Computed values

PET-OMat-S (machine-learned potential) run on AlYSn2 [I4/mmm] finished: formation energy = -0.41 eV per atom
DFT-PBEsol run on CaLaCu4 [Imm2], on the lattice of CaLaAu4 (remark: without LO-TO splitting) finished: highest zone-center phonon = 165 cm⁻¹
r²SCAN+SOC run on tetragonal Al3Cr [I4/mmm] (remark: not the ground state) finished: magnetic moment = 0.53 μB per atom
DFT (r2SCAN) run on rhombohedral LuKO2 [R-3m] (remark: without LO-TO splitting) finished: highest zone-center phonon = 503 cm⁻¹
MACE-MPA-0+D3(BJ) (machine-learned potential) run on R-diniobium pentoxide [C2/m], +2% [010] uniaxial strain finished: volume = 14.6 Å³ per atom; vs experiment: unstrained Nb2O5 (C2/m): volume = 14.64 Å³/atom (diffraction)
DFT (r2SCAN) run on rhombohedral Ca2BaSeO6 [R-3] finished: lattice constant a = 5.980 Å, lattice constant c = 13.79 Å, density = 4.578 g/cm³, mean distance to the nearest neighbour = 2.002 Å, shortest distance from Se to its first shell of neighbours = 1.818 Å, longest distance from Se to its first shell of neighbours = 1.818 Å
PET-OMAD-S (machine-learned potential) run on cubic Mg5Sr [F-43m] (remark: without LO-TO splitting) finished: highest zone-center phonon = 309 cm⁻¹
r²SCAN+D3(BJ)-ATM run on trigonal InHgCsBr6 [P312] finished: volume = 39.3 Å³ per atom
r²SCAN+D3(BJ) run on Cu2MoBr6 [R-3], +2.4% biaxial strain in the (0001) plane, other dimensions held finished: magnetic moment = 0.22 μB per atom
PET-MAD-S 1.6 (machine-learned potential) run on hexagonal AuSc3Y3Si2 [P-62m] finished: shear modulus (Hill average) = 34.93 GPa, Young's modulus (Hill average) = 91.25 GPa, elastic constant C11 = 113.0 GPa, elastic constant C12 = 54.49 GPa, elastic constant C13 = 65.57 GPa, elastic constant C33 = 109.4 GPa
SCAN run on Ca3STe2 [I4/mmm] (remark: doubtful: it includes the strain energy of another functional's geometry) finished: formation energy = -1.99 eV per atom
DFT (r2SCAN) run on orthorhombic CuHg7 [Fmmm] (remark: without LO-TO splitting) finished: highest zone-center phonon = 139 cm⁻¹
hybrid DFT (HSE06) run on tetragonal GaTlF4 [P4/mmm], keeping the CsGaF4 lattice (remark: doubtful: two programs disagree under PBEsol) finished: calculated band gap = 5.76 eV
hybrid DFT (HSE06) run on orthorhombic CuNiRhHf [Pmmm], -1.6% biaxial strain parallel to (001) finished: volume = 13.7 Å³ per atom
r²SCAN+SOC run on trigonal V3Ta2TiC3 [P3m1] finished: volume = 12.2 Å³ per atom
DFT (r2SCAN) run on 27R-carborundum, +0.8% biaxial strain parallel to (0001) finished: static dielectric constant = 10.0; vs experiment: unstrained SiC (wurtzite, P63mc): static permittivity = 9.66 (six-layer hexagonal cell)